Simulation summary

Crystal  Symmetry  Case  Functional  Remark  Result  experimental value
ZnAl2O4 spinel  Fd-3m  Re substituting for Zn, 1 in 8  mTASK  doubtful  theoretical widest gap near the Fermi level 2.166 eV  -
CsNaMg2Sb2  P4mm  neutral Na vacancy, 24-atom cell  PBEsol  -  theoretical widest gap near the Fermi level 0.928 eV; theoretical gap between filled and empty levels 0.000 eV  -
InAl3P3Sb  R3m  Mg incorporated on the Al sublattice (next to 4 P), 1 in 12  DD-RSH-CAM  doubtful  theoretical widest gap near the Fermi level 0.887 eV; net spin moment of the cell 0.000 μB; largest spin moment on one atom 0.000 μB  -
CuNO3 (copper(I) nitrate)  R-3c  P incorporated on the N sublattice, 1 in 8  HSE06  -  theoretical widest gap near the Fermi level 1.366 eV; theoretical gap between filled and empty levels 1.366 eV  -
Cu2HgSiSeTe3  Cm  Zn substituting for Hg, 1 in 4  HISS+SOC  -  theoretical widest gap near the Fermi level 1.037 eV; theoretical gap between filled and empty levels 1.037 eV  -
tetragonal spinel GeCu2O4  -  -  revPBE0  -  theoretical widest gap near the Fermi level 3.963 eV; theoretical gap between filled and empty levels 3.963 eV; largest spin moment on one atom 0.763 μB  ordered moment = 0.89 μB (for Cu, 2 K, neutron powder diffraction)
Na2YInI6  R3  -  HSE06  -  theoretical widest gap near the Fermi level 3.406 eV; theoretical gap between filled and empty levels 3.406 eV  -
BeZn6S4Te3  Cm  neutral Te vacancy (next to 2 Be and 2 Zn), 28-atom cell  SCAN+rVV10  -  theoretical widest gap near the Fermi level 1.208 eV; theoretical gap between filled and empty levels 1.208 eV  -
Cd5ZnS5Se  Cm  -  HSE06  -  theoretical widest gap near the Fermi level 2.071 eV; theoretical gap between filled and empty levels 2.071 eV  -
InAl5As6  R3  neutral In antisite on the Al site (site 3 of 3), 24-atom cell  HSE06  -  theoretical widest gap near the Fermi level 2.123 eV; theoretical gap between filled and empty levels 2.123 eV  -
Al3PSb2  Pm  neutral Sb vacancy (site 1 of 4), 48-atom cell  HSE06  -  theoretical widest gap near the Fermi level 0.799 eV; theoretical gap between filled and empty levels 0.000 eV  -
AlAsSe3  C2/m  neutral Al-on-As antisite, 30-atom cell  HISS  -  theoretical widest gap near the Fermi level 2.001 eV; theoretical gap between filled and empty levels 2.001 eV  -
Ag2InGaTe4  I-42m  neutral Ag antisite on the Ga site, 32-atom cell  HSE06  -  theoretical widest gap near the Fermi level 0.484 eV; theoretical gap between filled and empty levels 0.000 eV  AgGa0.5In0.5Te2 (alloy, I-42d): band gap = 1.12 eV (film, 295 K, optical absorption edge)
SrYBS4  P21/m  -  HSE06  -  theoretical widest gap near the Fermi level 2.634 eV; theoretical gap between filled and empty levels 2.634 eV  -
WTiO4  P21  -  PBE0  -  theoretical widest gap near the Fermi level 2.694 eV  -
MgCd3Se2Te2  P3m1  S substituting for Se (site 1 of 4), 1 in 12  r²SCAN  -  theoretical widest gap near the Fermi level 0.772 eV; theoretical gap between filled and empty levels 0.772 eV  -
In2AlP2As  P3m1  neutral Al-on-In antisite (site 3 of 4), 48-atom cell  TPSS  -  theoretical widest gap near the Fermi level 0.821 eV; theoretical gap between filled and empty levels 0.821 eV  -
In3GaAl3P7  Cm  neutral P vacancy (site 3 of 7), 42-atom cell  r²SCAN  doubtful  theoretical widest gap near the Fermi level 0.273 eV  -
MgAg2SnSe4  I-42m  As incorporated on the Se sublattice, 5% As  HISS  doubtful: the step to a band edge, which was taken from another method's bands, may not hold here  theoretical widest gap near the Fermi level 1.322 eV; theoretical gap between filled and empty levels 1.322 eV  -
LiNbO3-type zinc metagermanate  -  Rh incorporated on the Zn sublattice, 1 in 8  N12  -  theoretical widest gap near the Fermi level 0.895 eV; theoretical gap between filled and empty levels 0.000 eV  -
antifluorite Mg2Ge  Fm-3m  S substituting for Ge, 1 in 16  HSE06  -  theoretical widest gap near the Fermi level 0.244 eV  undoped Mg2Ge (antifluorite, Fm-3m): band gap = 0.54 eV (298 K, indirect)
high-pressure δ-vanadium pentoxide  -  Pt incorporated on the vanadium sublattice, 8.33% Pt  r²SCAN  -  theoretical widest gap near the Fermi level 1.009 eV; theoretical gap between filled and empty levels 0.374 eV  undoped V2O5 (orthorhombic Pmmn): optical gap = 2.08 eV (powder, 300 K, UV-vis diffuse reflectance)
Ti3Si5C8  Pm  Al incorporated on the Si sublattice (site 4 of 5), 1 in 10  r²SCAN+D3(BJ)-ATM  -  theoretical widest gap near the Fermi level 1.123 eV; theoretical gap between filled and empty levels 0.000 eV  -
KZnP  P63/mmc  Te substituting for P, 1 in 8  HSE06  -  theoretical widest gap near the Fermi level 1.393 eV; theoretical gap between filled and empty levels 0.000 eV  -
Cd2SnBr6  C2/m  neutral Sn vacancy, 36-atom cell  LDA  -  theoretical widest gap near the Fermi level 1.343 eV; theoretical gap between filled and empty levels 0.746 eV  -
Sr5SSe4  I4/mmm  neutral Se vacancy (site 2 of 2), 30-atom cell  GW (G0W0 from r²SCAN)  -  theoretical widest gap near the Fermi level 1.789 eV; theoretical gap between filled and empty levels 1.234 eV  -
BaYCuS3  Cmcm  Ag substituting for Cu, 1 in 6  HSE06  -  theoretical widest gap near the Fermi level 2.196 eV; theoretical gap between filled and empty levels 2.196 eV  -
ZnTe (zinc telluride)  F-43m  -  DD-RSH-CAM  -  theoretical widest gap near the Fermi level 2.578 eV; theoretical gap between filled and empty levels 2.578 eV  band gap = 2.3 eV (300 K)
HgZn2Te3  Cm  -  HSE06  -  theoretical widest gap near the Fermi level 1.384 eV; theoretical gap between filled and empty levels 1.384 eV  -
rutile SnO2  P42/mnm  As substituting for O, 3.12% As  AM05  doubtful  theoretical widest gap near the Fermi level 0.371 eV  undoped SnO2 (P42/mnm): band gap = 3.6 eV (300 K, optical)
Ni2VPO7  Cm  neutral O vacancy (site 3 of 5), 33-atom cell  DSH  -  theoretical widest gap near the Fermi level 2.824 eV; theoretical gap between filled and empty levels 2.824 eV; net spin moment of the cell 12 μB; largest spin moment on one atom 1.848 μB  -
Al2NP  P3m1  -  HSE06  -  theoretical widest gap near the Fermi level 0.626 eV; theoretical gap between filled and empty levels 0.626 eV  -